Calculations on CaFe$_2$I$_8$ (space group C2/m, No. 12) with r²SCAN yield a mean atomic volume of 44.3 Å3/atom. Experiment gives ZrGe2 (Cmcm) a volume of 17.78 Å³/atom (diffraction). Calculations on zirconium digermanide (space group Cmcm, No. 63) with HSE yield a mean atomic volume of 18.1 Å3/atom. Measurements on VN (Fm-3m) find a volume of 8.79 Å³/atom (diffraction). With GGA-PBEsol, we obtain for WC-type vanadium mononitride (space group P-6m2, No. 187) a mean atomic volume of 8.3 Å3/atom. With r²SCAN, we obtain for BaLaCuSe3 (space group Pnma) a mean atomic volume of 28.2 Å3/atom.